Simulation summary

| compound | symmetry | system | measured | functional | V/N [Å³ per atom] |
|---|---|---|---|---|---|
| Ti$_3$Co$_3$Ge$_2$Si | P$\bar{6}$ | (10$\bar{1}$0) plane strained biaxially by +1.5% | - | GGA-PBEsol | 13.3 |
| SrZrO$_3$ | Imma | - | SrZrO3 (Pnma): volume = 13.79 Å³/atom (diffraction) | SevenNet-l3i5 (machine-learned potential) | 14.4 |